Calculated properties

Q: What does r2SCAN give for intermetallic Mn2CoAl3 in P4/mmm, #123?
A: The interband ε2 (3 eV) is 13 and the interband ε2 (5 eV) is 8.5.

Q: What does r2SCAN give for MgHf2Zr3 in P4/mmm?
A: The states at the Fermi level is 1.05 per eV per atom.

Q: What does r2SCAN give for intermetallic YScAu4Al2 in R-3m, #166?
A: The electrons per atom (filled shells, Y 4d) is 2.2, the band centre from the Fermi level (filled shells, Y 4d) is -2.83 eV, the electrons per atom (filled shells, Sc 3d) is 2.0, the band centre from the Fermi level (filled shells, Sc 3d) is -2.88 eV, the electrons per atom (filled shells, Au 5d) is 9.6 and the band centre from the Fermi level (filled shells, Au 5d) is -5.30 eV.

Q: What does r2SCAN give for Fe2Ga2IrPtTi2 in P-4m2, #115?
A: The electrons per atom (filled shells, Pt 5d) is 8.9, the band centre from the Fermi level (filled shells, Pt 5d) is -4.47 eV, the electrons per atom (filled shells, Ga 4s) is 1.2, the band centre from the Fermi level (filled shells, Ga 4s) is -7.79 eV, the electrons per atom (filled shells, Ga 4p) is 2.6 and the band centre from the Fermi level (filled shells, Ga 4p) is -3.93 eV.

Q: What does r2SCAN give for intermetallic CaY3Au2 in Pmc2_1, #26?
A: The colour CIELAB (L*) is 75, the colour CIELAB (a*) is 1, the colour CIELAB (b*) is 6 and the colour CIELAB (C*) is 6.

Task: estimate the r2SCAN result for intermetallic Ni7IrZn4 in P-1, #2.
Answer: resistivity times mean free path along worst axis 17.1 ×10⁻¹⁶ Ω m²

Task: estimate the r2SCAN result for the lanthanum scandium sulfide LaSc2S4 in Cmcm, #63.
Answer: formation energy -2.33 eV/atom

Q: What does r2SCAN give for intermetallic YSc4Mg5 in P4/mmm, #123?
A: The plasma frequency is 3.14 eV, the rms Fermi velocity is 3.23 ×10⁵ m/s, the resistivity times mean free path is 18.1 ×10⁻¹⁶ Ω m², the lowest plasma frequency is 2.90 eV, the highest plasma frequency is 3.26 eV and the resistivity times mean free path along best axis is 17.0 ×10⁻¹⁶ Ω m².

Task: estimate the r2SCAN result for the calcium palladium indium antimonide Ca2Pd4InSb3 in P-4m2, #115.
Answer: shear modulus 18.6 GPa, Young's modulus 52.1 GPa, Poisson ratio 0.40, density 7.37 g/cm³, hydrostatic bulk modulus 82.7 GPa and universal anisotropy index 0.36

Q: What does r2SCAN give for intermetallic Sc2HfIr in Cmcm, #63?
A: The permittivity at 633 nm (ε1) is -0.68 and the permittivity at 633 nm (ε2) is 18.

Task: estimate the r2SCAN result for intermetallic BaSrAgIn in Amm2, #38.
Answer: nearest neighbours (Ag–In) 2.93 Å, nearest neighbours (Sr–Ag) 3.34 Å and nearest neighbours (Ba–In) 3.56 Å

Task: estimate the r2SCAN result for intermetallic Ba2Zn3Ga4Al in P-4m2, #115.
Answer: interband ε2 (0.5 eV) 51, interband ε2 (0.75 eV) 24, interband ε2 (1 eV) 17, interband ε2 (1.25 eV) 17, interband ε2 (1.5 eV) 19 and interband ε2 (2 eV) 20

Task: estimate the r2SCAN result for the iron gold oxide Fe2AuO in Ima2, #46.
Answer: plasma frequency 1.89 eV, rms Fermi velocity 2.36 ×10⁵ m/s, resistivity times mean free path 40.4 ×10⁻¹⁶ Ω m², lowest plasma frequency 1.81 eV, highest plasma frequency 2.01 eV and resistivity times mean free path along best axis 36.9 ×10⁻¹⁶ Ω m²

Task: estimate the r2SCAN result for intermetallic W4Mo5 in I4/mmm, #139.
Answer: elastic constant (C11) 523 GPa, elastic constant (C12) 181 GPa, elastic constant (C13) 181 GPa, elastic constant (C33) 523 GPa, elastic constant (C44) 126 GPa and elastic constant (C66) 126 GPa

Q: What does r2SCAN give for O17Pa3Rb4Si4 in C2/m, #12?
A: The calculated band gap is 0.00 eV.

Task: estimate the r2SCAN result for KMgO9P3 in R3, #146.
Answer: volume 15.0 Å³/atom
When KMgO9P3 (P-6c2) is measured, the volume is 13.19 Å³/atom (diffraction).